First-principles data

| Compound | Space group | Case | Theory | Remark | Maximum zone-center phonon frequency (no LO-TO splitting) [cm-1] | measured |
|---|---|---|---|---|---|---|
| tetragonal ZrTiCoSi2 | I-4m2, #119 | - | DFT-PBEsol | without LO-TO splitting | 506 | - |
| WCu8 | I4/mmm | - | EAM (force field) | doubtful: it relaxed to a cell whose proportions differ from the given one's by over 8%; without LO-TO splitting | 242 | - |
| NdIrInGa4 | P4/mmm | - | SevenNet-l3i5 (machine-learned potential) | without LO-TO splitting | 203 | - |
| CClN | Pmmn | at 3 GPa | PBEsol+D3(BJ) | without LO-TO splitting | 2225 | CClN (Pmmn) at ambient pressure: highest zone-centre phonon = 2210 cm⁻¹ (polycrystal, 78 K, Raman) |
| tetragonal Ca2Ir4ZnSi3 | P-4m2, #115 | - | DFT-PBEsol | without LO-TO splitting | 463 | - |
| orthorhombic Ti3Pt2NiSi3 | Imm2, #44 | - | PET-OMat-S (machine-learned potential) | without LO-TO splitting | 376 | - |
| monoclinic CrTa4NbGe6 | P2/m, #10 | - | DFT-PBEsol | without LO-TO splitting | 270 | - |
| CdSb2 | P-3m1 | - | DFT-PBEsol | without LO-TO splitting | 138 | - |
| rhombohedral ZnGa2GeO6 | R3, #146 | - | DFT-PBEsol | without LO-TO splitting | 672 | - |
| orthorhombic InPbBi | Pnma, #62 | - | MACE-MPA-0 (machine-learned potential) | without LO-TO splitting | 79 | - |
| Mg3Sn3S2Te4 | P4mm | - | MACE-MPA-0 (machine-learned potential) | without LO-TO splitting | 279 | - |
| rhombohedral KInF3 | R3, #146 | - | DFT-PBEsol | without LO-TO splitting | 446 | - |
| Mg2YbWO6 | R3 | - | SevenNet-0 (machine-learned potential) | without LO-TO splitting | 792 | - |
| trigonal LaZrCo2Ge2 | P-3m1, #164 | - | MACE-MPA-0 (machine-learned potential) | without LO-TO splitting | 203 | - |
| cubic Sr2ZrTaO6 | Fm-3m, #225 | - | SevenNet-l3i5 (machine-learned potential) | without LO-TO splitting | 777 | - |
| monoclinic CaWS4 | P2/c, #13 | - | PET-MAD-S 1.6 (machine-learned potential) | without LO-TO splitting | 469 | - |
| trigonal CsMgBiBr6 | P-31c, #163 | - | PET-MAD-S 1.6 (machine-learned potential) | without LO-TO splitting | 250 | - |
| tetragonal NbMoF6 | P4/mmm, #123 | - | PET-OMat-S (machine-learned potential) | without LO-TO splitting | 542 | - |
| Pd9AuSn2 | P-3m1 | - | MACE-MPA-0 (machine-learned potential) | without LO-TO splitting | 178 | - |
| Hf6RuTeSe | P-6 | - | PET-OMat-S (machine-learned potential) | without LO-TO splitting | 176 | - |
| tetragonal AlAu5P | P4/mmm, #123 | - | DFT-PBEsol | without LO-TO splitting | 230 | - |
| hcp Ni | P6_3/mmc, #194 | -3% biaxial strain in the (10-10) plane, other dimensions held | DFT-PBEsol | without LO-TO splitting | 357 | - |
| monoclinic MgAgScSe3 | Cm, #8 | - | PET-OMat-S+D3(BJ) (machine-learned potential) | without LO-TO splitting | 296 | - |
| cubic TaCoSi | F-43m, #216 | - | DFT-PBEsol | without LO-TO splitting | 343 | - |
| monoclinic Au3PSSe3 | Cm, #8 | - | DFT-r2SCAN | without LO-TO splitting | 484 | - |
| cubic Ba2NbIrO6 | Fm-3m, #225 | - | DFT-r2SCAN | without LO-TO splitting | 780 | - |
| triclinic C10H2CuF12O4 | P-1, #2 | - | rVV10 | without LO-TO splitting | 3186 | - |
| tetragonal ScCu2O4 | I4_1/a, #88 | - | DFT-PBEsol | without LO-TO splitting | 653 | - |
| cubic ZrFeCo4 | F-43m, #216 | - | PET-OMat-S (machine-learned potential) | without LO-TO splitting | 339 | - |
| tetragonal HfZrTiSiS8 | I-4, #82 | - | MACE-MPA-0+D3(BJ) (machine-learned potential) | without LO-TO splitting | 436 | - |
| rhombohedral Li3CuF6 | R3, #146 | - | SevenNet-0 (machine-learned potential) | without LO-TO splitting | 410 | - |
| trigonal InAl3Sb3As | P3m1, #156 | - | MACE-MPA-0 (machine-learned potential) | without LO-TO splitting | 311 | - |